{"formula": "CdGe2O5", "sg": "C2/c, monoclinic", "xc": "HSE06", "remark": "without LO-TO splitting", "highest optical phonon frequency at Γ [cm⁻¹]": 889}
{"formula": "Mg4Zn3HgAs4", "sg": "P1, triclinic", "xc": "PBEsol", "remark": "without LO-TO splitting", "highest optical phonon frequency at Γ [cm⁻¹]": 286}
{"formula": "Cs2PbClI5", "sg": "I4mm, tetragonal", "xc": "r2SCAN+rVV10", "electronic DOS in a window of about ±0.4 eV centered on the Fermi energy [states/eV per atom]": 0.564}
{"formula": "K3RbAu2P2", "sg": "Pm, monoclinic", "xc": "LDA", "heat of formation [eV/atom]": -0.51}
{"formula": "B2NP", "sg": "P-4m2, tetragonal", "case": "+3% biaxial strain parallel to (110), zero out-of-plane strain", "xc": "GW (G0W0 from r2SCAN)", "calculated minimum direct energy gap [eV]": 2.453}
{"formula": "Ba2H3Br", "sg": "P-3m1, trigonal", "measured": "volume = 21.56 Å³/atom (diffraction)", "xc": "AM05", "atomic volume [Å3/atom]": 21.3}
{"formula": "L12 TiPd3", "case": "+1.5% uniaxial strain parallel to [111]", "xc": "CHGNet 0.3.0 (machine-learned potential)", "strain energy per atom [meV per atom]": 1.226, "axial stress under uniaxial loading (tensile positive) [GPa]": 1.750}
{"formula": "Cs5K3S2Se2", "sg": "Cm", "case": "-1.2% uniaxial strain along [100]", "xc": "DD-RSH-CAM", "calculated band gap [eV]": 4.00}
{"formula": "Mg2Si2P3Bi", "sg": "C2, monoclinic", "xc": "r2SCAN+D4", "hole effective mass (harmonic mean over directions) [m_e]": 0.290}
{"formula": "ReFe4", "sg": "I4/mmm, tetragonal", "xc": "PET-OMat-S (machine-learned potential)", "bulk modulus B_0 [GPa]": 198}
{"formula": "CdY3N", "sg": "Pm-3m", "xc": "HSE06", "calculated band gap [eV]": 0.00}
{"formula": "Ca3MgPAsI2", "sg": "Pm, monoclinic", "xc": "r2SCAN", "cell length a [Å]": 7.400, "b [Å]": 4.271, "c lattice constant [Å]": 7.834, "density [g/cm3]": 3.545, "average nearest-neighbor distance ⟨d_NN⟩ [Å]": 2.879, "β (conventional cell) [deg]": 107.4}
{"formula": "rock salt ZrN", "sg": "Fm-3m, cubic", "case": "(110)-plane biaxial strain: +0.8%", "measured": "unstrained ZrN (Fm-3m): volume = 11.99 Å³/atom (diffraction)", "xc": "OFR2", "atomic volume [Å3/atom]": 12.1}
{"formula": "BaIn2Ga2", "sg": "I4/mmm, tetragonal", "xc": "r2SCAN", "remark": "without LO-TO splitting", "highest optical phonon frequency at Γ [cm⁻¹]": 208}
{"formula": "3R-MoSe2", "sg": "R3m, rhombohedral", "case": "+1.5% uniaxial strain parallel to [1-100]", "xc": "rVV10", "atomic volume [Å3/atom]": 21.5}
{"formula": "CuHg2GaTe4", "sg": "I-42m, tetragonal", "xc": "r2SCAN+D3(BJ)-ATM", "heat of formation [eV/atom]": -0.24}